DFT results

cinnabar cadmium(II) telluride by SevenNet-0+D3(BJ) (machine-learned potential) → volume 30.7 Å³ per atom [experiment: CdTe (F-43m): volume = 34.01 Å³/atom (diffraction)]
MnSTe (F-43m) by PET-OMat-S (machine-learned potential) → lowest optical phonon at the zone centre (negative if imaginary) 104.9 cm⁻¹
NbRh (Pmma) by DFT-r2SCAN → density 10.39 g/cm³, mean distance to the nearest neighbour 2.755 Å, lattice constant a 13.68 Å, lattice constant b 2.843 Å, lattice constant c 4.826 Å, mean distance from the Nb site to its 12 nearest neighbours 2.811 Å
C3H6WN2O6 (P21/m) by DFT-r2SCAN (remark: doubtful: it includes the strain energy of another functional's geometry) → energy of formation -0.60 eV per atom
CoPtAl2 (P1) by BEEF-vdW → net moment 0.16 μB per atom
MgHgSe2 (I-42d) by DFT-PBEsol → energy of formation -0.69 eV per atom
ZnIn2SnSb4 (Amm2) by DFT-PBEsol → volume 32.8 Å³ per atom
SrCu2S2 (I4/mmm) by PBEsol+D3 → energy of formation -1.00 eV per atom
ordered Cd0.75Mg0.25S0.75Se0.25 (P4/mmm) by DFT-r2SCAN → energy of formation -0.90 eV per atom
IrCo2RuSi4 (Pmmm) by PET-OMat-S (machine-learned potential) → volume 12.1 Å³ per atom
Cr4InTe8 (F-43m), parallel spin alignment by MS-PBEl → net moment 0.87 μB per atom
Ga4SnSb2Se (I-42m) by DFT-PBEsol → volume 27.6 Å³ per atom
LaCoAs (I41md) by DFT (LDA) → density of states within about 0.2 eV of the Fermi level 1.024 states/eV per atom
Fe4C3O (R-3m) by DFT-r2SCAN → volume 8.4 Å³ per atom
K2UO4 (Cmmm) by DFT-PBEsol → static permittivity 7.2
K2CaH4 (I4/mmm) by PET-MAD-S 1.6+D3(BJ) (machine-learned potential) (remark: without LO-TO splitting) → top optical phonon 1312 cm⁻¹